TPSSh run on In2Al3AsSb4 [Cm] finished: calculated band gap = 1.18 eV
HSEsol run on Hf2ZrSn2Se10 [P-3m1, No. 164] finished: calculated band gap = 0.97 eV
HSEsol run on Se [C2/c], at 2 GPa finished: calculated Eg^dir = 1.016 eV [expt.: Se (P3221) at ambient pressure: smallest direct gap 1.95 eV (at an unstated temperature)]
AM05 run on PtMn [P4/mmm], +3% biaxial strain in the (100) plane (remark: doubtful: the run may have ended in a false, metastable or unconverged electronic or spin state) finished: electronic density of states near the Fermi level (within about 0.4 eV) = 0.612 states/eV per atom